Simulation summary

| Formula | Symmetry | Method | Remark | Result | experiment |
|---|---|---|---|---|---|
| hexagonal Sr₃Ir(CN)₃ | P6₃/m | r2SCAN meta-GGA | - | ρ_calc 4.78 g/cc; formation energy with respect to competing phases -79 meV per atom; cohesive energy 5.75 eV per atom | - |
| CHAsO | Pmn21 | optB86b-vdW | - | volume per atom 10.6 A^3/atom | - |
| trigonal Ca₂ThS₃ | P3̄m1 | r²SCAN, for the best-conducting or the mean polarisation | above a zero of ε1 at 0.20 eV that is too damped to count | lowest plasmon energy (best-conducting or mean polarization) 2.10 eV | - |
| NbBO4 | I41/amd | r²SCAN+D4 | without LO-TO splitting | ω_max(Γ) 992 1/cm | - |
| trigonal PbHgSeS | P3m1 | HSE06 with spin-orbit coupling | - | fraction of the CBM spin texture along a single axis (HSE06) 50 %; CBM spin splitting (HSE06) 0.000 meV; energy gap E_g from the HSE06 hybrid functional with spin–orbit interaction 1.19 eV; VBM spin splitting (HSE06) 84 meV; CBM Rashba splitting coefficient calculated with HSE06 0.22 eV Å; overall single-axis fraction of the CBM spin texture (HSE06) 50 % | - |
| monoclinic BaBr₂Cl₄ | C2/m | r2SCAN meta-GGA | - | static dielectric constant κ 14.5 | - |
| Na2LiNdBi2 | P3m1 | PET-OMat, Reuss's bound at 300 K (on a structure that the potential relaxed and DFT didn't) | - | K_R (300 K, MLIP) 22 GPa | - |
| tetragonal HgInBSe₄ | I4̄ | r2SCAN meta-GGA | - | ρ_calc 5.89 g/cc; formation energy with respect to competing phases 34 meV per atom; cohesive energy 3.11 eV per atom | - |
| tetragonal TaO₂F | P4/mmm | HSE06 hybrid DFT | - | magnetic moment per atom 0.00 μB per atom | - |
| CaIn7Sn | Fmm2 | r²SCAN, from the optical spectrum | - | free-carrier plasma frequency ω_p 5.78 eV | - |
| trigonal NaBe₂As₂ | P3̄m1 | isotropic Eliashberg theory in PBEsol | - | superconducting T_c within the isotropic approximation to Eliashberg theory 1.4 K | - |
| KBa2Ta3O10 | Amm2 | r2SCAN meta-GGA | - | volume per atom 15.2 A^3/atom | - |
| InSnTe2 | I41/amd | r2SCAN meta-GGA | - | volume per atom 31.2 A^3/atom | - |
| defect chalcopyrite ZnGa2Te4 | I-4 | r²SCAN+rVV10 | - | frequency of the lowest-lying optic mode at the zone centre 61 1/cm; highest Γ-point phonon frequency including LO–TO splitting 226 1/cm | - |
| ThCr2Si2-type SrPd2Sb2 | I4/mmm | r²SCAN, for the best-conducting or the mean polarisation | - | lowest plasmon energy (best-conducting or mean polarization) 11.99 eV | - |
| tetragonal SrRh₂Sb₂ | I4/mmm | r2SCAN meta-GGA | - | formation enthalpy -0.74 eV per atom | - |
| WRuP | Pnma | r2SCAN meta-GGA | - | theoretical band gap 0.00 eV | - |
| cubic LiScRhGe | F4̄3m | DFT (PBEsol) | - | ρ_calc 6.45 g/cc; electronic DOS g(E_F) 0.70 per eV per atom | - |
| tetragonal Zr₂Cu | I4/mcm | PET-MAD, harmonic (on a structure that the potential relaxed and DFT didn't) | - | lowest Γ-point optical phonon frequency from a machine-learned potential (negative if imaginary) 107 1/cm; highest zone-centre mode wavenumber from an ML force field neglecting LO/TO splitting 206 1/cm; lowest vibrational wavenumber among modes that double the unit cell (machine-learned force field, negative when imaginary) 62 1/cm; most negative phonon frequency (MLIP, 0 if no imaginary modes) 0 1/cm; upper limit of the phonon spectrum predicted by an ML potential 206 1/cm; ⟨ω_ph⟩ (ML potential) 132 1/cm | - |
| SrAl2P2 | R-3m | DFT (PBE) | - | magnetic moment per atom 0.00 μB per atom | - |
| rhombohedral Al₂BC | R3̄m | r2SCAN meta-GGA | - | ρ_calc 2.91 g/cc; formation energy with respect to competing phases 230 meV per atom; cohesive energy 5.21 eV per atom; electronic DOS g(E_F) 0.12 per eV per atom | - |
| BiInS3 | R3m | rev-vdW-DF2 | - | ρ_calc 5.30 g/cc | - |
| rhombohedral CaMg₂GaN₃ | R3m | r²SCAN, for one domain at 0 K | - | unsigned longitudinal piezoelectric modulus d in the c direction 5.9 pC/N | - |
| hP12-WB₂ | P6₃/mmc | r2SCAN meta-GGA | - | ρ_calc 12.45 g/cc; formation energy with respect to competing phases 34 meV per atom; cohesive energy 7.12 eV per atom; electronic DOS g(E_F) 0.25 per eV per atom | WB2 (hexagonal): density = 12.75 g/cm³ |
| orthorhombic Bi₂MoO₆ | Fmm2 | HSE06 hybrid DFT | - | magnetic moment per atom 0.00 μB per atom | - |
| orthorhombic MgPdGa | Pnma | r²SCAN, for the best-conducting or the mean polarisation | - | lowest plasmon energy (best-conducting or mean polarization) 14.89 eV | - |
| rhombohedral PtTe | R3̄m | vdW-DF-cx | - | ρ_calc 11.22 g/cc; formation energy with respect to competing phases 52 meV per atom; electronic DOS g(E_F) 0.54 per eV per atom | - |
| Ba4O3Cl2 | P-62m | r²SCAN+rVV10 | - | magnetic moment per atom 0.00 μB per atom | - |
| cubic K₃AgMg₄F₁₂ | Im3̄m | a learned potential, quasi-harmonic to first order, on a structure that the potential relaxed and DFT didn't | - | MLIP-predicted CLTE at T = 300 K, averaged over the three axes 17.9 10⁻⁶/K; Grüneisen γ (300 K, ML potential) 1.49; α_V K_T (300 K, ML potential) 4.27 MPa/K; axial thermal expansivity along a at T = 300 K using a machine-learned force field 17.9 10⁻⁶/K; coefficient of thermal expansion in the b direction at 300 K calculated with a machine learning interatomic potential 17.9 10⁻⁶/K; linear thermal expansion coefficient α_c at 300 K calculated with a machine learning interatomic potential 17.9 10⁻⁶/K | - |
| PbHfO3 | R3c | DD-r²SCANH with spin-orbit coupling | - | theoretical band gap 4.34 eV | PbHfO3 (perovskite, Pbam): band gap = 3.4 eV (optical measurement) |
| RbKSe | Pnma | HSE06 hybrid DFT | - | theoretical band gap 3.00 eV | - |
| tetragonal LiAl₂SbSe₂ | I4̄m2 | HSE06 hybrid DFT | - | theoretical minimum direct band gap 1.61 eV | - |